Calculated properties

Compound; Space group; System; experiment; Functional; Remark; Result
GaSc3O6; No. 146; (0001) in-plane biaxial strain of -0.5%; -; PBEsol; -; "elastic strain energy 0.750 meV/atom; avg. in-plane stress (+ = tension) -1.897 GPa"
GeBiSb3Te7; No. 156; +3% equibiaxial strain in (0001), other strain components zero; -; rev-vdW-DF2; -; "mean NN distance 3.086 Å; distance from tellurium to the closest atom in its first coordination shell 3.061 Å; d_max from Te to its first coordination shell 3.309 Å"
β-TaNO; No. 14; -2.4% [001] uniaxial strain; unstrained TaNO (P21/c): smallest direct gap = 2.67 eV (powder, optical); HSE06@PBE; -; calculated smallest valence-to-conduction band gap at the same k-point 3.332 eV
HfTiO4; P21/m; +2.4% uniaxial strain along [010]; -; SevenNet-l3i5+D3(BJ) (machine-learned potential); -; "elastic strain energy 2.827 meV/atom; uniaxial stress (+ tensile, − compressive) 3.428 GPa"
AuSn2; No. 61; (001) in-plane biaxial strain of -0.75%; unstrained AuSn2 (Pbca): volume = 23.88 Å³/atom (diffraction); PBE; -; cell volume per atom 25.3 Å^3/atom
cubic BaZrO3; Pm-3m; started as Amm2; -; PBEsol; -; energy relative to the P63/mmc phase -65.00 meV/atom
ZrSi5C6; No. 156; -; -; r²SCAN; -; cell volume per atom 11.3 Å^3/atom
Cu4In3AlO8; No. 10; -0.5% [001] uniaxial strain; -; PBEsol; -; "elastic strain energy 0.244 meV/atom; uniaxial stress (+ tensile, − compressive) -1.164 GPa"
ordered Sc0.25Ga0.75N; No. 6; -; -; r²SCAN; -; mean distance between the gallium site and the 4 closest atoms 1.968 Å
Pt2Ni2GeSi; No. 8; -; -; SevenNet-l3i5 (machine-learned potential); doubtful: it relaxed to a cell whose proportions differ from the given one's by over 8%; lowest zone-centre optic mode frequency (negative when imaginary) 34.90 cm⁻¹
cubic perovskite rubidium triiodoplumbate; -; -; -; r²SCAN; -; CBM effective mass 0.18 mₑ
ZrNb2CN2; P3m1; -; -; LDA; -; cell volume per atom 11.1 Å^3/atom
titanium(IV) oxide (TiO2); No. 137; -; TiO2 (P42/mnm): volume = 10.39 Å³/atom (300 K, diffraction); PBE; -; cell volume per atom 10.2 Å^3/atom
La2MnAlO6; No. 12; -; -; revPBE; doubtful: it includes the strain energy of another functional's geometry; formation energy -2.68 eV atom⁻¹
Al4As2NSb; No. 6; -; -; PBE; -; formation energy -0.37 eV atom⁻¹
Mg2GaAl3O8; No. 8; -; -; PBE+D3(BJ); -; calculated bandgap energy 3.41 eV
WAl5; No. 182; -; -; LAK; -; formation energy -0.18 eV atom⁻¹
antifluorite dipotassium hexabromorhenate; -; -; volume = 31.65 Å³/atom (diffraction); PBE; not the ground state; cell volume per atom 33.5 Å^3/atom
GaAlAsSb; No. 160; +0.5% [0001] uniaxial strain; -; PET-OMAD-S (machine-learned potential); -; cell volume per atom 25.7 Å^3/atom
Sn3Ge2; R-3m; -; -; r2SCAN+rVV10; doubtful: it includes the strain energy of another functional's geometry; formation energy 0.39 eV atom⁻¹
ordered Ga0.75Al0.25N; No. 215; -; -; GFN1-xTB (tight binding); -; lowest zone-centre optic mode frequency (negative when imaginary) 120.6 cm⁻¹
InAlPAs; Pm; on the lattice of InAlPSb; -; LDA; -; CBM effective mass 0.04 mₑ
ScAlGaN3; No. 8; -; -; PBEsol; -; "density 4.249 g/cm3; mean NN distance 1.933 Å; a-axis length 11.84 Å; cell length b 3.261 Å; c 7.654 Å; β angle of the conventional unit cell 103.7 °"
GeSb2Se4; I-4m2; at 3 GPa; -; PBEsol; -; "a-axis length 5.570 Å; c 10.94 Å; density 6.185 g/cm3; mean NN distance 2.742 Å; distance from germanium to the closest atom in its first coordination shell 2.684 Å; d_max from Ge to its first coordination shell 2.786 Å"
ScGaAl4N6; No. 8; -; -; PET-OMAD-S+D3(BJ) (machine-learned potential); without LO-TO splitting; highest Γ-point phonon frequency 792 cm⁻¹
LaYAl2O6; No. 155; (0001) in-plane biaxial strain of -2.4%; -; PBE0@PBE; -; calculated bandgap energy 7.15 eV
montroydite (mercury monoxide); -; -; -; GW (G₀W₀@PBE); -; calculated smallest valence-to-conduction band gap at the same k-point 2.569 eV
ordered Mg0.75Cd0.25Te; No. 215; -; -; LDA; -; "Poisson's ratio (Voigt–Reuss–Hill average) 0.358; speed of sound (longitudinal, polycrystalline) 3.656 km s⁻¹; polycrystalline shear wave velocity 1.721 km s⁻¹; Debye temperature (elastic) 179.9 K"
MnNiSb2S6; No. 5; -; -; rev-vdW-DF2; -; formation energy -0.33 eV atom⁻¹
mercury monobromide (HgBr); No. 139; -0.8% [100] uniaxial strain; "unstrained HgBr (I4/mmm): density = 7.51 g/cm³; unstrained HgBr (calomel type (D3_1), I4/mmm): a = 4.65, c = 11.12 Å"; r2SCAN+D3(BJ); -; "c 11.29 Å; density 7.655 g/cm3; mean NN distance 2.589 Å; distance from mercury to the closest atom in its first coordination shell 2.589 Å; d_max from Hg to its first coordination shell 2.592 Å; ⟨ε⊥⟩ 0.383 %"
Ba2LaSbO6; No. 12; -; -; PBEsol; -; CBM effective mass 0.57 mₑ
yttrium orthotantalate (YTaO4); No. 115; -; YTaO4 (C2/c): optical gap = 5.0 eV (single crystal, absorption edge from Tauc plots of polarized transmittance); MS2; -; calculated smallest valence-to-conduction band gap at the same k-point 3.015 eV